Simulation summary

Pd3MgO6 in Cmmm, neutral magnesium vacancy, 40-atom supercell, referenced to the pure elements
functional: r2SCAN meta-GGA
defect formation energy: 8.40 eV

Cr5Ba5O14 in P-3m1, molybdenum substitutional on chromium (site 3 of 3), 1 out of 5
functional: r2SCAN meta-GGA
remark: not the ground state
calculated widest gap near the Fermi level: 0.890 eV
calculated gap between filled and empty levels: 0.890 eV

Hf3Ti2W3C4 in P3m1
functional: r2SCAN meta-GGA
lattice constant a: 3.123 Å
lattice constant c: 19.83 Å

InTiHf2C in P2/m, scandium substitutional on hafnium, 1 out of 12
functional: DFT (PBEsol)
remark: doubtful: it relaxed to a cell whose proportions differ from the given one's by over 8%
substitution energy: -0.41 eV

CrMoNb6 in I4/mmm
functional: r2SCAN meta-GGA
lowest optical phonon at the zone centre (negative if imaginary): 115.3 cm⁻¹

CoLaAs2 in P4/nmm, (101) facet, 10.9 Å thick film
functional: DFT (PBEsol)
mean distance to the nearest neighbour: 2.520 Å
distance between the film's outermost nuclei: 9.868 Å
shortest distance between two atoms: 2.216 Å

pyrochlore In2Si2O7, mercury substitutional on indium, 1 out of 8
functional: DFT (PBEsol)
net spin moment of the cell: 0.996 μB
largest spin moment on one atom: 0.098 μB

AlAgSiS4 in I-4
functional: r2SCAN meta-GGA
lattice constant a: 5.719 Å
lattice constant c: 9.433 Å

TlCdF2Br in P4mm, sheet, 3 layers
functional: r²SCAN+rVV10
cleavage energy: 1.93 J/m2

rhombohedral Bi, substitutional silver dopant, 1 out of 32
functional: HSE06 hybrid DFT
density of states within about 0.4 eV of the Fermi level: 0.247 states/eV per atom

TlKCl2 in R3m, (11-20) facet, 4.3 Å thick film
functional: r2SCAN meta-GGA
calculated smallest direct gap: 4.416 eV

PdPt3Ca2Ge4 in P-4m2, neutral calcium vacancy, periodic cell with 30 atoms
functional: DFT (PBEsol)
remark: doubtful: it relaxed to a cell whose proportions differ from the given one's by over 8%
density of states within about 0.4 eV of the Fermi level: 0.486 states/eV per atom

Ca4Sr3 in I4/mmm, (101) facet, 9.0 Å thick film
functional: DFT (PBEsol)
work function: 2.71 eV

V2Ru, (0001) film, about 13 Å thick ({111} on the underlying cubic axes), with Ta for the outermost V
functional: DFT (PBEsol)
work function: 3.59 eV

Cd2Zn2Y2Mg in C2/m
functional: PET-MAD-S 1.6 (machine-learned potential)
energy of formation: -0.35 eV/atom

Ru2CsAs2 in I4/mmm, (101) facet, 11.6 Å thick film
functional: r²SCAN+D3(BJ)-ATM
density of states within about 0.2 eV of the Fermi level: 0.691 states/eV per atom

ordered In0.25Ga0.75N in Pmm2, oxygen substitutional on nitrogen (next to 2 Ga and 2 In), 1 out of 16
functional: rMS-RPBEl
calculated widest gap near the Fermi level: 0.803 eV
calculated gap between filled and empty levels: 0.000 eV
experiment: In0.25Ga0.75N (alloy, P63mc): band gap = 2.55 eV (film, 105 nm, 295 K, optical transmission)

Al6CuAg in Fm-3m, cobalt substitutional on copper, 1 out of 4
functional: DFT-LDA
density of states within about 0.4 eV of the Fermi level: 0.402 states/eV per atom

LaScPd2Ga2 in P-3m1, (10-10) surface, 7.7 Å film
functional: HSE06 hybrid DFT
density of states within about 0.2 eV of the Fermi level: 0.632 states/eV per atom

ordered In0.5Al0.5As in P3m1, (11-20) facet, 12.4 Å thick film
functional: DFT-LDA
remark: doubtful: it includes the strain energy of another functional's geometry
surface energy: 0.65 J/m2

Al3NiPt in P3m1
functional: DFT (PBEsol)
density of states within about 0.4 eV of the Fermi level: 0.235 states/eV per atom

Bi4As2S3 in P-3m1, Te substituting for As, 1 in 8
functional: SG4
calculated widest gap near the Fermi level: 0.409 eV
calculated gap between filled and empty levels: 0.000 eV

ZrSi2 in C2/c, Co substituting for Si (next to 2 Si and 6 Zr), 1 in 20
functional: DFT (PBEsol)
density of states within about 0.4 eV of the Fermi level: 0.366 states/eV per atom
spin polarisation near the Fermi level: -7.96 %
net spin moment of the cell: 0.468 μB
largest spin moment on one atom: 0.415 μB

K4Ta3BiO12 in Im-3m, neutral O vacancy (next to 1 Bi and 1 Ta), 40-atom cell, from the pure elements
functional: DFT (PBEsol)
defect formation energy: 1.66 eV

keithconnite (Pd20Te7), tin substitutional on palladium (site 1 of 4), 1 out of 20
functional: vdW-DF3-opt2
density of states within about 0.4 eV of the Fermi level: 0.501 states/eV per atom

KAsF6 in R-3m, (11-20) facet, 11.2 Å thick film
functional: HSE06 hybrid DFT
electron affinity: 3.08 eV

AlPt6Ba2P in R-3m, (11-20) facet, 13.1 Å thick film
functional: r²SCAN+SOC
remark: doubtful: it includes the strain energy of another functional's geometry
surface energy: 1.08 J/m2

In7Te10 in R32
functional: PBEsol+D3(BJ)
calculated widest gap near the Fermi level: 0.874 eV
calculated gap between filled and empty levels: 0.874 eV

AuCuO2 in P2_1/m
functional: BEEF-vdW
density of states within about 0.4 eV of the Fermi level: 0.425 states/eV per atom

SrAl6 in P4/mmm
functional: rSCAN
density of states within about 0.4 eV of the Fermi level: 0.286 states/eV per atom

AlAg4 in I4/m, (110) facet, 9.0 Å thick film
functional: HSE06 hybrid DFT
remark: doubtful
work function: 3.95 eV

CaMgAsO4F in C2/c, P substituting for O (3-fold site), 6.25% P
functional: GW (G0W0@r²SCAN)
remark: doubtful
calculated widest gap near the Fermi level: 3.069 eV